First-principles data

Crystal & Symmetry & Method & Remark & Result & lab value \\
\hline
C$_{12}$H$_{10}$P$_{2}$Te$_{2}$ & P1, triclinic & HSE06+D3 & - & calculated direct band gap 1.923 eV; m$_{h}$* (harmonic average over directions) 1.028 m₀ & - \\
C$_{32}$H$_{34}$N$_{2}$O$_{2}$S$_{2}$ & P-1, triclinic & r2SCAN+D3(BJ) & - & calculated direct band gap 1.049 eV & - \\
ordered In$_{0.5}$Ga$_{0.5}$Te & I4/mcm, tetragonal & r2SCAN meta-GGA & doubtful: the gap is so narrow that the bands may be crossed or inverted & calculated direct band gap 0.066 eV & - \\
Bi2TeSeS & C2/m & HSE06+D3(BJ) & - & calculated direct band gap 0.647 eV & - \\
baddeleyite-type TiO2 & P21/c & HSE06 hybrid DFT & - & calculated direct band gap 3.990 eV; m$_{h}$* (harmonic average over directions) 1.019 m₀ & TiO2 (anatase, I41/amd): smallest direct gap 3.98 eV (experiment quoted from earlier work), hole mass 0.8 m_e \\
As$_{3}$CsMg$_{2}$Zn$_{2}$ & Pmmm, orthorhombic & B3LYP & - & calculated direct band gap 1.753 eV & - \\
GeH$_{2}$Sr$_{3}$ & Cmcm, orthorhombic & HSE06 hybrid DFT & - & calculated direct band gap 0.773 eV & - \\
LaLiO$_{6}$Ti$_{2}$ & Amm2, orthorhombic & DFT (PBEsol) & - & calculated direct band gap 2.658 eV & - \\